PdNiGe2 in P2_1/c; PBE; N(E) within ~0.4 eV of EF: 0.339 states/eV per atom
ZnGe2SiO5 in P3m1; rVV10; N(E) within ~0.2 eV of EF: 0.115 states/eV per atom
CrWMoC2 in R3m; PBE; E_f: 0.03 eV atom⁻¹
theta-Al2O3, +1.5% uniaxial deformation along [010]; PET-OMAD-S+D3(BJ) (machine-learned potential); volume per atom: 9.4 A^3/atom; vs experiment: unstrained Al2O3 (C2/m): volume 9.37 Å³/atom (diffraction)
ScAlO3 in R3c; LDA; E_f: -3.63 eV atom⁻¹
GeSe2 in P4_2/nmc, fixed GeS2 cell; PBE+D3(BJ); calculated Eg^dir: 0.482 eV; vs experiment: unstrained GeSe2 (P21/c): band gap 2.5 eV (crystalline)
Cu2S in Pn-3m; PBE+U; isotropic shear modulus μ (Hill approximation): 3.32 GPa; isotropic Young's modulus in the Voigt–Reuss–Hill (VRH) scheme: 9.78 GPa; elastic constant C11: 56.95 GPa; elastic constant C12: 53.85 GPa; elastic constant C44: 5.51 GPa
Ru2Co2NiSi10 in R3m, -0.75% uniaxial deformation along [0001]; PBE; a-axis lattice constant: 3.816 Å; c lattice constant: 49.17 Å; mass density: 5.300 g/cm³; average nearest-neighbour interatomic distance: 2.346 Å; shortest Ni–neighbor distance in the first coordination shell: 2.338 Å; longest center-to-vertex distance in the Ni coordination polyhedron: 2.361 Å